triclinic ZrGe3S2Se6 (P1, No. 1) / HSE06+D3(BJ) / calculated bandgap energy 0.00 eV
cubic Hg3S2F2 (I213, No. 199), oxygen atom occupying a fluorine lattice site (O_F), O doping level: 25% / LDA / calculated maximum gap around the Fermi energy 0.780 eV / calculated HOMO-LUMO energy gap ΔE_HL 0.000 eV
monoclinic NaScGe2O6 (C2/c, No. 15) / r2SCAN / calculated bandgap energy 4.50 eV
tetragonal RuNiCu4Al6 (P4mm, No. 99), neutral vacant aluminum site (Va_Al) (site 6 of 6), 48-atom host supercell, chemical potentials taken from the elemental phases / r2SCAN / energy of formation 3.62 eV
triclinic InAl3B2As6 (P1, No. 1), gallium atom occupying an aluminum lattice site (Ga_Al) (site 2 of 3), 1 of 6 replaced / evGW@r2SCAN / calculated maximum gap around the Fermi energy 0.552 eV / calculated HOMO-LUMO energy gap ΔE_HL 0.552 eV
monoclinic Mg3SeTe2 (Cc, No. 9) / HSE06 / calculated bandgap energy 3.15 eV
LN-type ZnTiO3, magnesium atom occupying a zinc lattice site (Mg_Zn), 1 of 8 replaced / PBEsol+DMFT / maximum long-time d-shell magnetic moment in the paramagnetic phase 0.025 μB / maximum instantaneous local moment of a d shell 1.168 μB
orthorhombic P4N6O (Pnnm, No. 58), (010)-oriented surface, 3.4 Å thick film / HSE06 / γ_surf 1.40 J m⁻²
rhombohedral SrAu6Ge (R-3m, No. 166), (10-10)-oriented surface, 9.9 Å thick film / PBEsol / γ_surf 0.61 J m⁻²
tetragonal CuZn2GaTe4 (I-42m, No. 121), selenium atom occupying a tellurium lattice site (Se_Te), 1 of 20 replaced / r2SCAN / a 6.051 angstrom / unit-cell parameter c 12.07 angstrom / mean dopant–neighbour distance over the 4 closest atoms 2.480 angstrom / volumetric strain based on volume per atom -1.082 %
trigonal Ga4Al4TeSe3S4 (P3m1, No. 156) / rev-vdW-DF2 / atomic volume 24.2 A^3/atom
tetragonal ZrTiSn (I4/mmm, No. 139), (100)-oriented surface, 5.9 Å thick film / PBEsol / vacuum work function 4.04 eV
monoclinic Pd3AsSe (C2/m, No. 12), (001)-oriented surface, 19.2 Å thick film / HSE03 / vacuum work function 4.92 eV
monoclinic Sr2Ag2Ga (C2/c, No. 15), (100)-oriented surface, 5.0 Å thick film / r2SCAN / vacuum work function 2.42 eV
Ti2MoCu (Fm-3m), (110) surface, 4.3 Å film / PBEsol+DMFT / maximum long-time d-shell magnetic moment in the paramagnetic phase 0.221 μB / maximum instantaneous local moment of a d shell 1.780 μB / mass enhancement factor 1.196
tetragonal Rb2PdH2 (I4/mmm, No. 139), (001)-oriented surface, 6.3 Å thick film / PBEsol / γ_surf 0.09 J m⁻²
trigonal WMoCu2Al8 (P312, No. 149) / LDA / average DOS within approximately ±0.4 eV of the Fermi level 0.575 states/eV per atom
orthorhombic WIrCo2 (Cmcm, No. 63), (010)-oriented surface, 8.9 Å thick film / HSE06 / net spin moment 0.78 μB per atom
tetragonal K3SeO4F (I4/mcm, No. 140), bromine atom occupying a fluorine lattice site (Br_F), 1 of 4 replaced / LDA (remark: doubtful: it includes the strain energy of another functional's geometry) / substitutional energy 2.40 eV
trigonal ZrSnPt3Se10 (P3m1, No. 156), bromine atom occupying a selenium lattice site (Br_Se) (site 7 of 10), 1 of 30 replaced / rVV10 / substitutional energy 0.15 eV
tetragonal Ag8Sn (I4/mmm, No. 139) / r2SCAN (remark: doubtful: the k-mesh, or the interpolation on it, may be too coarse) / a 8.891 angstrom / unit-cell parameter c 4.088 angstrom
alpha-Sr2VO4 (I4/mmm), Gd substituting for V, 1 in 5 / BEEF-vdW / average DOS within approximately ±0.4 eV of the Fermi level 0.239 states/eV per atom / electron spin polarization in an energy window around E_F 76.99 % / total spin magnetic moment of the cell 9.836 μB / largest local magnetic moment (spin contribution) 6.720 μB
orthorhombic GaSb (Cmc21, No. 36) / HSE06 / calculated bandgap energy 0.71 eV [experimental value: GaSb (F-43m): band gap 0.67 eV]
trigonal Hf2TaC2N (P3m1, No. 156), (11-20)-oriented surface, 8.0 Å thick film / HSE06 / calculated bandgap energy 0.00 eV